Computed values

With SevenNet-l3i5 (machine-learned potential), we obtain for Sc<sub>6</sub>AsS<sub>4</sub> [No. 63] an atomic volume of 19.0 Å^3/atom.

Calculations on MnCu3Fe6Al6 [C2] with DFT-PBEsol yield an atomic volume of 11.6 Å^3/atom.

Calculations on Bi<sub>3</sub>InS<sub>6</sub> [No. 166] (R-3m configuration, 17% heteroatomic pairs) with rev-vdW-DF2 yield an atomic volume of 25.2 Å^3/atom.

With PET-OMat-S (machine-learned potential), we obtain for Hf<sub>5</sub>CrN<sub>6</sub> [No. 12] (remark: not the ground state) an atomic volume of 11.2 Å^3/atom.

Calculations on Li<sub>2</sub>CN<sub>2</sub> [No. 139] ((001) in-plane biaxial strain of +0.5%) with DFT-PBEsol yield an atomic volume of 11.7 Å^3/atom. When unstrained Li2CN2 (I4/mmm) is measured, the volume is 11.78 Å³/atom (diffraction).

Calculations on ordered Sn<sub>0.25</sub>Si<sub>0.75</sub>O<sub>2</sub> [No. 65] with rigid-ion Morse (force field) yield an atomic volume of 9.2 Å^3/atom.

Calculations on γ-Ti<sub>3</sub>O<sub>5</sub> [No. 15] with DFT (r2SCAN) yield an atomic volume of 10.6 Å^3/atom. Measurements on Ti3O5 (C2/c) find a volume of 10.68 Å³/atom (300 K, diffraction).

Calculations on CsTlCu<sub>2</sub>I<sub>4</sub> [No. 23] with DFT (r2SCAN) yield an atomic volume of 42.1 Å^3/atom.

Calculations on HfTi<sub>3</sub>CrC<sub>5</sub> [No. 160] with PET-OMat-S (machine-learned potential) yield an atomic volume of 10.3 Å^3/atom.

Calculations on MgPd3 [Pmmn] (at 3 GPa) with PET-OMat-S (machine-learned potential) yield an atomic volume of 15.3 Å^3/atom.

With MACE-MPA-0 (machine-learned potential), we obtain for Y<sub>4</sub>O<sub>3</sub> [No. 139] an atomic volume of 16.5 Å^3/atom.

With PET-MAD-S 1.6 (machine-learned potential), we obtain for Cu<sub>2</sub>MgCl<sub>4</sub> [No. 39] an atomic volume of 22.3 Å^3/atom.

With hybrid DFT (HSE06), we obtain for Hf<sub>2</sub>W [No. 12] an atomic volume of 20.0 Å^3/atom.

With DFT-PBEsol, we obtain for WV<sub>3</sub>P<sub>4</sub> [No. 6] an atomic volume of 13.3 Å^3/atom.

Calculations on 15R-ZnS with PET-MAD-S 1.6 (machine-learned potential) yield an atomic volume of 19.6 Å^3/atom. Experimentally, ZnS (R3m) has a volume of 19.85 Å³/atom (15-layer polytype, diffraction).

With OFR2, we obtain for Sc<sub>8</sub>ZrP<sub>6</sub> [No. 148] (external pressure of 1.5 GPa) an atomic volume of 19.9 Å^3/atom.

With DFT (r2SCAN), we obtain for MoZn<sub>6</sub> [No. 225] an atomic volume of 15.8 Å^3/atom.

With rVV10, we obtain for CdSnO2 [Pmm2] (at 8 GPa) an atomic volume of 15.6 Å^3/atom.

With DFT (r2SCAN), we obtain for PbTa6C3Ge4 [R3m] an atomic volume of 18.0 Å^3/atom.

Calculations on Fe<sub>6</sub>CoSi [No. 123] ((110) in-plane biaxial strain of +1%) with SevenNet-0 (machine-learned potential) yield an atomic volume of 11.3 Å^3/atom.

With hybrid DFT (HSE06), we obtain for SbNi<sub>2</sub>GaO<sub>6</sub> [No. 146] an atomic volume of 10.3 Å^3/atom.

With r²SCAN+D3(BJ), we obtain for Ga<sub>4</sub>BP<sub>5</sub> [No. 160] (external pressure of 6 GPa) an atomic volume of 17.3 Å^3/atom.

With vdW-DF-cx, we obtain for Pt<sub>5</sub>Zn [No. 123] an atomic volume of 14.8 Å^3/atom.

With CHGNet 0.3.0 (machine-learned potential), we obtain for RbCuWO<sub>4</sub> [No. 82] ((001) in-plane biaxial strain of -3%) an atomic volume of 20.0 Å^3/atom.

Calculations on C<sub>8</sub>H<sub>7</sub>BrO<sub>2</sub> [No. 2] with rVV10 yield an atomic volume of 10.4 Å^3/atom. As measured, it has a volume of 10.70 Å³/atom (173 K, diffraction).

Calculations on VW<sub>3</sub>O<sub>8</sub> [No. 71] with DFT (r2SCAN) yield an atomic volume of 11.0 Å^3/atom.

With DFT (r2SCAN), we obtain for VMoNi<sub>4</sub> [No. 59] an atomic volume of 11.6 Å^3/atom.

With DFT-PBEsol, we obtain for Ag<sub>5</sub>Zn<sub>2</sub> [No. 2] an atomic volume of 15.9 Å^3/atom.

With WC, we obtain for Cu3Ag [Pmm2] an atomic volume of 12.9 Å^3/atom.

Calculations on InAu<sub>2</sub>Bi [No. 2] with DFT (r2SCAN) yield an atomic volume of 24.1 Å^3/atom.

With DFT-PBEsol, we obtain for CdSnO<sub>3</sub> [No. 167] ((0001) in-plane biaxial strain of +2%) an atomic volume of 12.6 Å^3/atom.

With DFT (r2SCAN), we obtain for Ru<sub>3</sub>Ir<sub>2</sub>Ni<sub>2</sub> [No. 166] ((10-10) in-plane biaxial strain of +2%) an atomic volume of 13.4 Å^3/atom.